Within r2SCAN+rVV10, chalcopyrite copper gallium sulfide [I4̄2d] (remark: without LO-TO splitting) is found to have a highest phonon wavenumber at q = 0 (without LO–TO splitting) of 367 cm^-1. When it is measured, the highest zone-centre phonon is 372 cm⁻¹ (chalcopyrite, Raman spectroscopy).
hexagonal AlNiZr [P6̄2m] (wavelength: 633, thickness: 10) was studied in r2SCAN, where its minimum ħω_p over polarizations equals 1.22 eV, its reflectance at 633 nm equals 61 %, its −Re(ε)/Im(ε) at a wavelength of 633 nm equals 0.00, its lightness L* equals 80, its redness (a*) equals 0.00 and its b* equals 2.
monoclinic CClOF₃ [Cm] was studied in rev-vdW-DF2, where its atomic volume equals 19 Å³ per atom.
orthorhombic SbO₃H [Fdd2] was studied in r2SCAN, where its net magnetization equals 0.0 μB per atom.
Cs2PoSeS [C2/m] was studied in r2SCAN, where its formation energy equals -1.0 eV atom⁻¹.
cubic SnIn₄Se₄ [Pa3̄] was studied in r2SCAN+rVV10, where its calculated density equals 5.70 g/cc, its signed distance to the hull of all other phases (positive above) equals -17 meV per atom and its cohesive energy E_c equals 3.36 eV atom⁻¹.
monoclinic K₂Dy₃O₁₀B₃ [Cm] was studied in r2SCAN (remark: 4f moments left out), where its net magnetization equals 0.0 μB per atom.
delafossite cuprous ferrite was studied in r2SCAN+U, where its calculated density equals 5.50 g/cc and its signed distance to the hull of all other phases (positive above) equals 8 meV per atom. When it is measured, the density is 5.41 g/cm³ (delafossite, natural mineral).
Within r2SCAN, SrCa2Rh [Cmcm] is found to have an energy width of the hyperbolic regime of 0.00 eV, a chroma in the L*a*b* color space of 4, a lightness L* of 78, a redness (a*) of 2, a b* of 3 and a minimum ħω_p over polarizations of 2.82 eV.
Within r2SCAN+rVV10, rhombohedral Li₅Si₂ [R3̄m] is found to have a largest principal value of the plasma frequency tensor of 4.66 eV and a ħω_p,max − ħω_p,min of 0.54 eV.
Cu3VTe3Se [R3m] was studied in HSE06, where its theoretical minimum direct band gap equals 1.47 eV.
sulvanite-type Cu3TaSe4 [P-43m] was studied in r2SCAN, where its conduction-band density of states effective mass equals 2.657 m_e, its m*_e along the lightest axis equals 1.096 m_e, its m*_e along the heaviest axis equals 1.096 m_e, its interband spacing to the next-higher band at the electron band edge equals 0.67 eV, its m*_DOS,h equals 1.872 m_e and its minimum eigenvalue of the hole effective-mass tensor equals 0.826 m_e.
Within r2SCAN with independent particles and HSE06's gap, where absorption reaches 1 per μm, Ti2O3(TeO3) [P31m] is found to have a photon energy at α = 1 × 10⁴ cm⁻¹ of 3.65 eV.
rhombohedral Cd₄AuCsAs₂ [R3̄m] was studied in phonons alone in PBEsol, at 300 K, where its electron mean free path at room temperature equals 29.6 nm.
tetragonal RhY₂H₂ [I4/mmm] (compare: mixture) was studied in BEEF-vdW, where its E_f (BEEF-vdW) equals -0.706 eV atom⁻¹, its formation energy uncertainty from the BEEF-vdW ensemble equals 0.138 eV atom⁻¹, its spread in the energy relative to the mixture of competing phases equals 11 meV per atom and its fraction of the ensemble in which it is lower in energy than the mixture of competing phases equals 0.0 %.
hexagonal Zn₃Nd₂P₄ [P6₃/mmc] was studied in r2SCANh, where its formation energy equals -1.0 eV atom⁻¹.
Within r2SCAN, monoclinic K₄P₂S₆ [C2/m] is found to have a formation energy of -1.0 eV atom⁻¹.
orthorhombic PbIBr (lead bromide iodide) [Pmn2₁] was studied in rev-vdW-DF2, where its net magnetization equals 0.0 μB per atom.
Within r2SCAN+rVV10, for the best-conducting or the mean polarisation, orthorhombic BiLi₂ [Cmcm] is found to have an energy of the lowest-lying plasmon mode for the most conducting or the mean polarization of 12.59 eV.
Within r2SCAN, ThIrSb [Pnma] is found to have a formation energy of -1.0 eV atom⁻¹.
hexagonal InMgCa [P6̄2m] (wavelength: 300, thickness: 10) was studied in PBEsol, from the optical spectrum, where its plasma frequency of the conduction electrons equals 3.31 eV.
Within r2SCAN, hexagonal Cu₃K₂Se₃ [P6̄2m] (wavelength: 633, thickness: 10) is found to have a minimum ħω_p over polarizations of 0.13 eV, a width of the transparency window above the lowest plasmon of 1.62 eV, a reflectance at 633 nm of 4 %, a −Re(ε)/Im(ε) at a wavelength of 633 nm of 0.00, a lightness L* of 31 and a redness (a*) of -1.
Within r2SCAN+rVV10, monoclinic Ti₉Zr₅S₂₈ [C2/m] (remark: without LO-TO splitting) is found to have a highest phonon wavenumber at q = 0 (without LO–TO splitting) of 376 cm^-1.
rhombohedral BiSrO₃ [R3] was studied in HSE06, where its theoretical energy gap equals 1.3 eV.